Simulation summary

HgCu2GeSeS3 in Cm, no. 8 (temperature: 300) was studied in Boltzmann equation in the hybrid HSE06, where its average κ_L at 300 K (HSE06, BTE) equals 2.04 W/(m·K), its smallest principal value of the HSE06 BTE lattice thermal conductivity tensor at 300 K equals 1.49 W/(m·K), its ratio of κ_L along the most conductive direction to that along the least conductive at 300 K (Boltzmann transport, HSE06) equals 1.65, its mean ratio of phonon linewidth to phonon frequency at 300 K from the Boltzmann equation with HSE06 force constants equals 3.60 % and its coherence (tunnelling) conductivity normalised to total κ_L at 300 K (HSE06 + BTE) equals 5.06 %.

AgCoPO4 in P-1 was studied in r²SCAN+U, where its net spin moment equals 0.00 Bohr magnetons per atom.

ZrLuN2 in R-3m, no. 166 was studied in r²SCAN, where its ρ equals 9.74 g/cc, its signed distance to the hull of all other phases (positive above) equals -1 meV/atom, its cohesive energy per atom equals 6.92 eV/atom and its DOS at the Fermi level equals 0.24 per eV per atom.

Ru2SrO6 in P-31m, no. 162 was studied in HSE06, where its calculated E_g (direct) equals 2.48 eV. In experiments on it, the band gap is 0.4 eV (single crystal, 10 K, Ru L3 RIXS).

GaNb4C2 in Cmcm, no. 63 was studied in r²SCAN, where its r2SCAN London penetration depth λ_L in the clean limit, including any SOC correction equals 72 nm, its ξ_clean (r²SCAN, incl. spin-orbit coupling correction, if any) equals 492 nm, its product λ⟨ω²⟩ of EPC constant and mean square phonon frequency in r2SCAN, with any SOC correction equals 529 meV² and its logarithmic moment ω_log of the Eliashberg spectral function at the r2SCAN level, after any spin-orbit correction equals 24.2 meV.

Within r²SCAN, with independent particles, RuSbO4 in I4_1md, no. 109 (gap: own, wavelength: 248, period: 100, width: 30, height: 150) is found to have a thin-film refractive index (n) at λ = 248 nm of 2.35 and a k_film(248 nm) of 0.68.

Sr2SbCl in I4_1/amd, no. 141 was studied in r²SCAN, where its high-frequency dielectric constant ε_∞ (r2SCAN) equals 5.80.

CoScTe in F-43m was studied in r²SCAN+rVV10, where its net spin moment equals 0.00 Bohr magnetons per atom.